| formula | space group | system | functional | remark | result | experimental value |
|---|---|---|---|---|---|---|
| As1 Ba4 Br2 Sb1 | P2/m, no. 10 | - | r2SCAN+D4 | doubtful | mean electronic relative permittivity 5.550; long-wavelength refractive index (mean over directions) 2.356 | - |
| ordered In0.5Al0.5P0.25As0.75 | P3m1, no. 156 | under biaxial strain of +2.4% in the (10-10) plane | DD-RSH-CAM | - | calculated smallest direct gap 1.152 eV | - |
| Br4 In1 K3 | I4/mmm, no. 139 | - | r2SCAN+SOC | - | hole mass (harmonic mean over directions) 0.427 m_e | - |
| Al1 Pt1 | P4/nmm, no. 129 | - | DFT-PBEsol | - | volume 14.6 Å³/atom | - |
| Ge3 P4 | P-43m, no. 215 | - | MACE-MPA-0 (machine-learned potential) | - | volume 20.8 Å³/atom | - |
| MgHgZn2Te4 | R3m | - | DFT-PBEsol | - | mean electron mass 0.06 m_e | - |
| NbRh3Ga2 | P4/mmm | - | DFT (LDA) | - | density of states within about 0.2 eV of the Fermi level 0.350 states/eV per atom | - |
| CrB-type manganese monoboride | - | - | PBEsol+SOC | - | net moment 0.88 μB/atom | saturation moment per atom = 0.77 μB (10 K, vibrating-sample magnetometry) |
| Al3 As1 P2 | Imm2, no. 44 | - | DFT-PBEsol | - | calculated band gap 1.33 eV | - |
| SrZn2Ga | R-3m | - | WC | - | density of states within about 0.2 eV of the Fermi level 0.522 states/eV per atom; mean Fermi velocity 6.135 10⁵ m/s | - |
| O8 Sc1 V2 Y1 | I-4, no. 82 | - | DFT-PBEsol | doubtful | hole mass (harmonic mean over directions) 1.862 m_e | - |
| Bi1 Cd3 Cl1 I2 | Pm, no. 6 | - | B1WC | - | calculated band gap 0.84 eV | - |
| Ag2 Ge1 Hg1 Te4 | I-42m, no. 121 | - | DFT-PBEsol | - | bulk modulus 47 GPa | - |
| Nb1 Ti1 Zn6 | P4/mmm, no. 123 | - | DFT-PBEsol | - | volume 14.4 Å³/atom | - |
| MgBeGe2Sb4 | I-4 | - | MACE-MPA-0 (machine-learned potential) | - | lowest optical phonon at the zone centre (negative if imaginary) 50.72 cm⁻¹ | - |
| cesium hexabromozirconate | P-3m1, no. 164 | - | DFT-r2SCAN | doubtful | hole mass (harmonic mean over directions) 1.513 m_e | - |
| alpha-titanium | P63/mmc, no. 194 | - | vdW-DF-C09 | - | density of states within about 0.4 eV of the Fermi level 1.267 states/eV per atom | - |
| B6P2AsSb3 | P3m1 | -1.6% biaxial strain in the (10-10) plane | DFT-r2SCAN | - | lowest optical phonon at the zone centre (negative if imaginary) 65.72 cm⁻¹ | - |
| ordered In0.8Al0.2P0.2Sb0.8 | R3m, no. 160 | - | HISS | - | volume 31.3 Å³/atom | - |
| Pt2 Rh1 Zn1 | Cmmm, no. 65 | under biaxial strain of -4.5% in the (001) plane | DFT (LDA) | without LO-TO splitting | top optical phonon 272 cm-1 | - |
| Cr1 Li2 O2 | P-3m1, no. 164 | - | DFT-PBEsol | not the ground state | calculated band gap 0.00 eV | - |
| CuGaAl | F-43m | - | DFT-PBEsol | - | volume 15.5 Å³/atom | - |
| Na1 S1 Te1 Y1 | R3m, no. 160 | at the lattice parameters of YInSTe | optPBE-vdW | - | calculated band gap 1.39 eV | - |
| Mg1 N2 Zr1 | R-3m, no. 166 | under biaxial strain of +2% in the (0001) plane | DFT-HSE06 | - | calculated smallest direct gap 3.174 eV | - |
| Cu1 Ni1 Te1 | F-43m, no. 216 | 20 GPa | DFT-HSE06 | - | lowest optical phonon at the zone centre (negative if imaginary) 164.2 cm⁻¹ | - |
| Al1 Ga4 P6 Sc1 | P3m1, no. 156 | - | DFT-r2SCAN | without LO-TO splitting | top optical phonon 453 cm-1 | - |
| Pb5 Rh4 Sn3 | P-43m, no. 215 | uniaxial strain ∥ [110]: -1.2% | HSEsol+SOC | - | energy relative to the unstrained cell 1.474 meV/atom; uniaxial stress, positive in tension -1.551 GPa | - |
| Br2 Cl1 Lu1 | P1, no. 1 | - | DD-r2SCANH | - | calculated smallest direct gap 6.992 eV | - |
| Ca1 O7 Sn2 Zr1 | C2, no. 5 | - | DFT-HSE06 | - | mean electron mass 0.48 m_e | - |
| C2 Cu1 N2 O2 | P-1, no. 2 | - | r2SCAN+D4 | not the ground state | largest spin moment on one atom 0.687 μB | - |
| Cu3 O2 Tl1 | P2, no. 3 | 20 GPa | DFT-PBEsol | - | volume 11.6 Å³/atom | - |
| AcSCl | F-43m | -1% biaxial strain in the (111) plane | DFT-r2SCAN | - | volume 29.1 Å³/atom | - |